Al3Co7 in C2/m, No. 12
functional: DFT (r2SCAN)
shear modulus: 108 GPa
Young's modulus: 270 GPa

Ra5Nb4O15 in P-3m1
functional: DFT (r2SCAN)
shear modulus: 56 GPa
Young's modulus: 145 GPa

Zr8O3N2 in R-3m, No. 166
functional: DFT (r2SCAN)
shear modulus: 56 GPa
Young's modulus: 154 GPa

LuGaBr in P-3m1
functional: DFT (r2SCAN)
shear modulus: 17 GPa
Young's modulus: 42 GPa

rhombohedral tin telluride
functional: r2SCAN+rVV10
shear modulus: 24 GPa
Young's modulus: 60 GPa
experiment: SnTe (Fm-3m): shear modulus 20.8 GPa (isotropic average of measured elastic constants), Young's modulus 51.2 GPa (ultrasonic pulse echo)

HgAg4Ge2S7 in Cc, No. 9
functional: r2SCAN+rVV10
shear modulus: 13 GPa
Young's modulus: 37 GPa

ZrMg2O4 in C2/m, No. 12
functional: DFT (r2SCAN)
shear modulus: 63 GPa
Young's modulus: 165 GPa

Fe3Ta2Ge in P6_3/mmc, No. 194
functional: DFT (r2SCAN)
shear modulus: 105 GPa
Young's modulus: 266 GPa

CuNi3O6 in Cmmm
functional: DFT (r2SCAN)
shear modulus: 80 GPa
Young's modulus: 214 GPa

Ga2Sr2GeO7 in P2_1, No. 4
functional: DFT (r2SCAN)
shear modulus: 44 GPa
Young's modulus: 115 GPa

Mo2Er2Si2C in C2/m, No. 12
functional: DFT (r2SCAN)
shear modulus: 79 GPa
Young's modulus: 202 GPa

InCuLi2 in F-43m, No. 216
functional: DFT (r2SCAN)
shear modulus: 28 GPa
Young's modulus: 71 GPa

LuLiO2 in I4_1/amd, No. 141
functional: DFT (r2SCAN)
shear modulus: 66 GPa
Young's modulus: 164 GPa

Co2TaB2 in I4/mmm, No. 139
functional: DFT (r2SCAN)
shear modulus: 202 GPa
Young's modulus: 499 GPa

Sn2NiY3 in Pnma, No. 62
functional: r2SCAN+rVV10
shear modulus: 38 GPa
Young's modulus: 97 GPa

LaP2 (lanthanum diphosphide) in Cc, No. 9
functional: DFT (r2SCAN)
shear modulus: 43 GPa
Young's modulus: 106 GPa

ZnCa3S4 in P-43m, No. 215
functional: DFT (r2SCAN)
shear modulus: 9 GPa
Young's modulus: 26 GPa

CdNaSbS3 in C2/c, No. 15
functional: DFT (r2SCAN)
shear modulus: 15 GPa
Young's modulus: 37 GPa

ScTiN2 in R-3m
functional: DFT (r2SCAN)
shear modulus: 193 GPa
Young's modulus: 462 GPa

Co4Mg9La11 in Cmmm, No. 65
functional: DFT (r2SCAN)
shear modulus: 19 GPa
Young's modulus: 49 GPa

Cs2SiB4O9 in C2, No. 5
functional: DFT (r2SCAN)
shear modulus: 26 GPa
Young's modulus: 64 GPa

Al4Sc5 in P6_3/mcm, No. 193
functional: DFT (PBEsol)
shear modulus: 50 GPa
Young's modulus: 122 GPa

HgPd2Te3 in P-3m1
functional: DFT (PBEsol)
shear modulus: 20 GPa
Young's modulus: 54 GPa

Ti4Cd3 in I4/mmm
functional: DFT (r2SCAN)
shear modulus: 44 GPa
Young's modulus: 116 GPa

Fe3Pt4Cu in P4/mmm
functional: DFT (r2SCAN)
shear modulus: 86 GPa
Young's modulus: 229 GPa

Al3Ti4 in P6/mmm, No. 191
functional: DFT (r2SCAN)
shear modulus: 102 GPa
Young's modulus: 241 GPa

Ni2PdSi in Cmcm
functional: DFT (r2SCAN)
shear modulus: 68 GPa
Young's modulus: 182 GPa

Ga2CaTe4 in Cccm, No. 66
functional: r2SCAN+rVV10
shear modulus: 18 GPa
Young's modulus: 45 GPa

Zr3O in P6_322, No. 182
functional: DFT (r2SCAN)
shear modulus: 62 GPa
Young's modulus: 162 GPa

Y8C3N in R-3m
functional: r2SCAN+rVV10
shear modulus: 33 GPa
Young's modulus: 85 GPa

Al4FeLa in Pmma, No. 51
functional: DFT (r2SCAN)
shear modulus: 58 GPa
Young's modulus: 141 GPa

Ta2TiSe4 in C2/m, No. 12
functional: r2SCAN+rVV10
shear modulus: 57 GPa
Young's modulus: 143 GPa